WC gives L10 FePt (P4/mmm) a magnetic moment of 1.62 μB per atom. Experiment gives it a net moment of 1.7 μB/atom.
PBEsol predicts that Bh-ordered CoPt has a formation enthalpy of -0.02 eV per atom. Experiment gives CoPt (P4/mmm) a formation enthalpy of -25 kJ/mol, or -0.13 eV/atom (thermochemical compilation).
PBEsol predicts that ordered Sn$_{0.125}$Si$_{0.875}$ (P3m1, trigonal) ((0001) in-plane biaxial strain of -1%) has an electronic density of states near the Fermi level (within about 0.2 eV) of 0.110 states/eV per atom, an E$_{strained}$ − E$_{unstrained}$ of 2.489 meV/atom and an average in-plane normal stress (+ tensile, − compressive) of -1.906 GPa.
MACE-MPA-0 (machine-learned potential) predicts that Pt6GaAl (P4/mmm) (at 1.5 GPa) has a volume of 15.1 Å3/atom.
PBEsol gives Li$_{2}$F (P$\bar{3}$m1, trigonal) (uniaxially strained by +0.8% along [11$\bar{2}$0]) an average transverse strain of -0.129 %.
r2SCAN predicts that PbCdSeTe (R3m, rhombohedral) (uniaxially strained by -0.8% along [0001]) has a lowest optical phonon frequency at Γ (imaginary shown as negative) of 47.41 cm-1.
LDA predicts that bcc titanium (remark: doubtful: the cell is unstable against strain in DFT) has an elastic tensor component C$_{11}$ of 114.7 GPa, an elastic tensor component C$_{12}$ of 125.3 GPa and an elastic tensor component C$_{44}$ of 37.54 GPa.
LDA gives ordered Si$_{0.5}$Ge$_{0.25}$Sn$_{0.25}$ (Cm, monoclinic) (uniaxial ε_[100] = +1%, ε$_{⊥}$ = 0) an electronic density of states near the Fermi level (within about 0.4 eV) of 0.118 states/eV per atom.